According to r2SCAN+D3(BJ)-ATM+SOC, MoOS (P4/nmm) has an average volume per atom of 14 Å^3/atom.

At the PET-OMAD-S (machine-learned potential) level, TaOsInZn (P4mm) (at 8 GPa) shows an average volume per atom of 15 Å^3/atom.

At the PBE+U level, Eu3 Pd5 Si1 (Imma, #74) shows an average volume per atom of 21 Å^3/atom.

At the MACE-MPA-0 (machine-learned potential) level, ordered AgAlSe₀.₅S₁.₅ (C2, #5) ((001)-plane biaxial strain: -1.5%) shows an average volume per atom of 22 Å^3/atom.

At the PET-OMat-S (machine-learned potential) level, AlTaO4 (Pbcn) (-2% uniaxial strain along [010]) shows an average volume per atom of 10 Å^3/atom. Experimentally, unstrained AlTaO4 (Pbcn) has a volume of 10.06 Å³/atom (diffraction).

At the PBEsol level, tantalum monocarbide (P6₃/mmc, #194) (initial structure: wurtzite) shows an average volume per atom of 13 Å^3/atom. Experimentally, TaC (Fm-3m) has a volume of 11.04 Å³/atom (diffraction).

According to PBE, Se1 Te1 (P1, #1) (P1 chemical order, 67% hetero-pairs) has an average volume per atom of 31 Å^3/atom.

At the BLYP level, ordered PbSe₀.₅Te₀.₅ (R-3m, #166) shows an average volume per atom of 35 Å^3/atom.

According to PBEsol, GeBi2S2Te2 (I-4m2) has an average volume per atom of 29 Å^3/atom.

At the PBE level, C3 Hf4 N1 (R-3m, #166) ((0001)-plane biaxial strain: +0.5%) shows an average volume per atom of 12 Å^3/atom.

According to PET-OMat-S (machine-learned potential), RbLaMoO5 (P4/nmm) (at 3 GPa) has an average volume per atom of 17 Å^3/atom.

According to r2SCAN+rVV10, Ta1 W1 (Cmmm, #65) has an average volume per atom of 17 Å^3/atom.

At the PBE level, PdSe2 (Pa-3) (-1% biaxial strain in the (111) plane) shows an average volume per atom of 20 Å^3/atom. Measurements on unstrained PdSe2 (Pbca) find a volume of 21.20 Å³/atom (diffraction).

At the PBEsol level, Cd4SnSiO8 (I-4) (+0.75% uniaxial strain along [001]) shows an average volume per atom of 15 Å^3/atom.

According to MACE-MPA-0 (machine-learned potential), Ba2 O6 Sn1 Ti1 (Fm-3m, #225) (-1% [001] uniaxial strain) has an average volume per atom of 14 Å^3/atom.

At the PBEsol level, cubic silver tantalate ((001)-plane biaxial strain: -3%) shows an average volume per atom of 12 Å^3/atom. When unstrained AgTaO3 (R3c) is measured, the volume is 12.10 Å³/atom (diffraction).

According to PBEsol, In2 N4 Sc1 Y1 (Cmmm, #65) has an average volume per atom of 13 Å^3/atom.

According to r2SCAN, La2ScAlO6 (P4/mmm) has an average volume per atom of 12 Å^3/atom.

At the PBEsol level, antiperovskite La₃AlC shows an average volume per atom of 27 Å^3/atom.

At the SevenNet-0 (machine-learned potential) level, Ag1 In4 Ni1 (I422, #97) ((001)-plane biaxial strain: +0.5%) shows an average volume per atom of 21 Å^3/atom.

According to rev-vdW-DF2, Br1 I1 Sr1 (P3m1, #156) has an average volume per atom of 41 Å^3/atom.

At the PBEsol level, Bi2 Cl1 O4 Y1 (P4/mmm, #123) (+1.5% [001] uniaxial strain) shows an average volume per atom of 17 Å^3/atom. As measured, unstrained Bi2 Cl1 O4 Y1 (P4/mmm) has a volume of 16.46 Å³/atom (diffraction).

According to MACE-MPA-0 (machine-learned potential), O1 Pr1 Sb1 Zn1 (P4/nmm, #129) has an average volume per atom of 21 Å^3/atom.

At the PBEsol level, In1 N3 Sc2 (P-3m1, #164) (-1% [0001] uniaxial strain) shows an average volume per atom of 12 Å^3/atom.